First-principles data

We ran HSE06 hybrid DFT on Ti3Si5C8 in P3m1 ((11-20) in-plane biaxial strain of +2%) and found that its volume is 12 Å³/atom.
We ran PET-OMAD-S (machine-learned potential) on ordered Mo3Sn0.5Si0.5 in P4/mmm and found that its volume is 15 Å³/atom.
We ran SevenNet-l3i5 (machine-learned potential) on Rh2NiCu2Al5 in Cm and found that its volume is 14 Å³/atom.
When Sc3Y2Ga2N7 in R3m is calculated with DFT (PBEsol), the volume is 12 Å³/atom.
When Ni5IrGe3 in Amm2 is calculated with r2SCAN meta-GGA, the volume is 12 Å³/atom.
When LiPtNiGa in F-43m is calculated with r2SCAN meta-GGA, the volume is 13 Å³/atom.
When xenon in Fm-3m (P = 4.5 GPa) is calculated with HSE06+D3, the volume is 42 Å³/atom.
Measurements on ZrCo2Sn (Fm-3m) find a volume of 15.13 Å³/atom (diffraction). We ran PET-OMat-S (machine-learned potential) on full-Heusler ZrCo2Sn and found that its volume is 16 Å³/atom.
When ordered NbSe0.5S0.5 in Fmm2 is calculated with DFT (PBEsol), the volume is 16 Å³/atom.
We ran MACE-MPA-0 (machine-learned potential) on Co4PtGe4 in I4/mmm and found that its volume is 13 Å³/atom.
When Sr6IrO in P-31m is calculated with LDA+SOC, the volume is 36 Å³/atom.
When Ti3NbCoAl5 in P4mm (-1% uniaxial strain parallel to [001]) is calculated with r2SCAN meta-GGA, the volume is 15 Å³/atom.
When SnPbSeTe in Pmmm (P = 2 GPa) is calculated with PET-MAD-S 1.6 (machine-learned potential), the volume is 30 Å³/atom.
When Zr6FeZn5 in Immm is calculated with DFT (PBEsol), the volume is 17 Å³/atom.
Experimentally, TaNi2 (I4/mmm) has a volume of 13.11 Å³/atom (diffraction). We ran r2SCAN meta-GGA on TaNi2 in Fd-3m and found that its volume is 13 Å³/atom.
We ran DFT (PBEsol) on Mg4Rh8Al3Si in Pm-3m and found that its volume is 14 Å³/atom.